Computed values

Compound & Space group & Functional & Remark & Energy of formation [eV/atom] & observed \\
\hline
Cl6 Li2 Pb1 Sn1 & R3 & LDA & - & -1.54 & - \\
Sb1 Se3 Te2 & Pm & HSE06 & doubtful: it relaxed to a cell whose proportions differ from the given one's by over 8% & 0.01 & - \\
Ag1 La1 Pb1 Se1 Te2 & Cmcm & PET-OMAD-S (machine-learned potential) & - & -0.82 & - \\
Cu2GaBSe4 & I-4 & r2SCAN & - & -0.37 & - \\
Cu1 Mg2 Pt1 & Fm-3m & WC & - & -0.49 & - \\
strontium aluminate & Pnma & HSE06 & - & -2.98 & SrAl2O4 (P21): formation enthalpy = -2325 kJ/mol (298 K, Barin's thermochemical tables) \\
Al1 Hf2 Na1 O6 & R3 & LDA & - & -3.49 & - \\
ordered Cs0.5Na0.5C & Pmmn & rMS-RPBEl & - & 0.16 & - \\